HSE06+D3(BJ) run on W3VS5Se3 (P3m1), neutral Se vacancy (site 3 of 3), 36-atom cell finished: total magnetic moment per cell = 3.001 μ_B, maximum local spin moment = 1.121 μ_B
hybrid DFT (HSE06) run on La2SSe2 (Cmcm) finished: onset energy of strong light absorption (abs. coeff. 10/μm) = 2.860 eV, reflectance at 589 nm = 25.51 %, refractive index at a wavelength of 589 nm = 3.041, extinction coefficient at 589 nm = 0.016, refractive index at a wavelength of 193 nm = 2.187, extinction coefficient at 193 nm = 2.232
DFT (r2SCAN) run on C15 TaCo2 (Fd-3m), rhodium incorporated on the cobalt sublattice, substituted fraction x = 1/16 finished: lattice parameter along the a axis = 6.787 Å, avg. dopant–NN distance (6 neighbors) = 2.462 Å, change in average atomic volume = 1.475 %
DFT (r2SCAN) run on Na4CdAs2 (R-3m) finished: calculated lowest direct band-gap energy E_dir = 1.003 eV
DFT (r2SCAN) run on ZrMoSeTe3 (P3m1), neutral vacant molybdenum site, 24-atom simulation cell finished: near-Fermi-level density of states (DOS, window half-width ≈ 0.4 eV) = 0.561 states/eV per atom
hybrid DFT (HSE06) run on Sr3Cu2O5 (Immm), (010) facet, thickness t = 5.9 Å finished: calculated bandgap = 1.14 eV
DFT (r2SCAN) run on NbAsO5 (P4/n), Ge substituting for Nb, 1 in 8 finished: total magnetic moment per cell = 1 μ_B, maximum local spin moment = 0.785 μ_B
HISS run on TiCo2Al (Imm2) finished: calculated bandgap = 0.00 eV
DFT-PBEsol run on TaRuRh2 (P4/mmm), neutral interstitial hydrogen, 32-atom simulation cell finished: near-Fermi-level density of states (DOS, window half-width ≈ 0.4 eV) = 0.713 states/eV per atom
PET-MAD-S 1.6 (machine-learned potential) run on Zr3TiIn3Se8 (R-3m), neutral vacant indium site, 30 atoms per supercell, pure elements as reference finished: defect formation enthalpy ΔHf = -0.45 eV
hybrid DFT (HSE06) run on YUO4 (I4_1/amd), tungsten incorporated on the uranium sublattice, substituted fraction x = 1/4 finished: total magnetic moment per cell = 4 μ_B, maximum local spin moment = 0.899 μ_B
r2SCAN+D3(BJ) run on ordered HfS0.5Se1.5 (P3m1), bismuth incorporated on the hafnium sublattice (next to 6 Se), substituted fraction x = 1/8 finished: ΔE_sub = 4.79 eV
DFT (r2SCAN) run on ScInCrF6 (C2), (100) facet, thickness t = 11.6 Å finished: ionization potential (IP) = 5.25 eV
r2SCAN+rVV10 run on PbSnSe2, neutral lead on the selenium site (next to 3 Pb) in a sheet, 36-atom simulation cell finished: calculated maximum gap around the Fermi energy = 0.341 eV, calculated energy gap between occupied and unoccupied states = 0.000 eV
DFT (r2SCAN) run on titanium diselenide (Fd-3m) finished: V/N = 22.6 Å³ per atom; vs measured: TiSe2 (P-3m1): volume = 21.60 Å³/atom (diffraction)
hybrid DFT (HSE06) run on Zn2InAl3O8 (R-3m), neutral Al-on-Zn antisite, 28-atom cell, from the pure elements (remark: doubtful: it includes the strain energy of another functional's geometry) finished: defect formation enthalpy ΔHf = -0.49 eV
hybrid DFT (HSE06) run on Heusler HfCo2Sn, palladium incorporated on the cobalt sublattice, substituted fraction x = 1/16 (remark: doubtful: it includes the strain energy of another functional's geometry) finished: ΔE_sub = -1.06 eV
hybrid DFT (HSE06) run on monoclinic zirconia (P2_1/c), platinum incorporated on the zirconium sublattice, substituted fraction x = 1/8 finished: lattice parameter along the a axis = 5.158 Å, length of lattice vector b = 5.134 Å, cell length c = 5.346 Å, avg. dopant–NN distance (7 neighbors) = 2.160 Å, change in average atomic volume = -0.514 %
rev-vdW-DF2 run on monocalcium aluminate (P2_1/m), mercury incorporated on the aluminum sublattice (site 2 of 2), substituted fraction x = 1/16 finished: total magnetic moment per cell = 1 μ_B, maximum local spin moment = 0.243 μ_B
hybrid DFT (HSE06) run on CaAgF3 (R3c), (11-20) facet, thickness t = 8.9 Å finished: surface energy γ = 0.45 J/m^2
HSEsol run on MgMnSn (P4/nmm), cadmium incorporated on the magnesium sublattice, substituted fraction x = 1/8 finished: near-Fermi-level density of states (DOS, window half-width ≈ 0.4 eV) = 0.279 states/eV per atom, spin polarisation in the vicinity of the Fermi level = -19.31 %, total magnetic moment per cell = 33.38 μ_B, maximum local spin moment = 4.340 μ_B
r2SCAN+D3(BJ) run on TaW3SSe7 (Cm), tellurium incorporated on the selenium sublattice (site 4 of 7), 14.3% Te substitution finished: lattice parameter along the a axis = 26.71 Å, length of lattice vector b = 3.348 Å, cell length c = 5.805 Å, avg. dopant–NN distance (3 neighbors) = 2.710 Å, change in average atomic volume = 2.902 %
DFT (r2SCAN) run on CoNi2InSb (P-6m2), Sn substituting for In, 1 in 6 (remark: doubtful: the cells may be in different spin or electronic states, so their differences needn't come from the stated change) finished: near-Fermi-level density of states (DOS, window half-width ≈ 0.4 eV) = 0.706 states/eV per atom
hybrid DFT (HSE06) run on BaCF (C2/m) finished: calculated maximum gap around the Fermi energy = 4.611 eV, calculated energy gap between occupied and unoccupied states = 4.611 eV